DFT results

When SiO2 (P42/mnm) is measured, the optical gap is 8.75 eV (single crystal, 290 K, optical absorption threshold). According to HSE06, high quartz (silica) has a calculated lowest direct bandgap of 7.472 eV.
As measured, CdZn3Se4 (alloy, F-43m) has a band gap of 2.46 eV (film, 15 K, photoluminescence). According to AM05, CdZn3Se4 [P-43m] has a calculated lowest direct bandgap of 1.267 eV.
At the PBE0@PBE level, In9Ga3Se6TeS5 [P31m] shows a calculated lowest direct bandgap of 1.948 eV.
At the HSE06@PBE level, Ag2PdP2O7 [C2/c] (-1% biaxial strain in the (010) plane) shows a calculated lowest direct bandgap of 3.180 eV.